According to OFR2, Sc2Ga3N5 in Imm2 has a computed band gap of 2.56 eV.
According to DFT (r2SCAN), PtNiGe2 in Pmc21 has a computed band gap of 0.00 eV.
According to DFT-PBEsol, AlBAsSb in Pmm2 (+3% uniaxial strain along [001]) has a computed band gap of 0.00 eV.
According to DFT-PBEsol, Li2ScYSe4 in P2/m has a computed band gap of 1.14 eV.
At the hybrid DFT (HSE06) level, CaRhO6I in P312 shows a computed band gap of 3.31 eV.
According to vdW-DF, rutile molybdenum(IV) oxide in P42/mnm has a computed band gap of 0.00 eV.
At the BLYP level, ilmenite-type sodium metaniobate in R-3 shows a computed band gap of 4.14 eV. In the lab, NaNbO3 (Pbcm) shows an optical gap of 3.5 eV (at an unstated temperature, by electron energy-loss spectroscopy, on a polycrystal).
At the hybrid DFT (HSE06) level, SbGa2NAs2 in Imm2 shows a computed band gap of 0.00 eV.
At the DFT-PBEsol level, La2Pd2O5 in P42/m (sheared by +3% between the [001] and [110] axes) shows a computed band gap of 1.22 eV.
At the HSEsol level, BTe in P-3m1 shows a computed band gap of 2.35 eV.
According to HSE06+D3(BJ), trigonal elemental selenium in P3121 (under biaxial strain of -3% in the (10-10) plane, other dimensions fixed) has a computed band gap of 1.53 eV. When unstrained Se (hexagonal selenium, P3121) is measured, the band gap is 1.8 eV (quoted experimental value).
At the GW (G0W0@PBE) level, KLiSe in P4/nmm shows a computed band gap of 4.26 eV.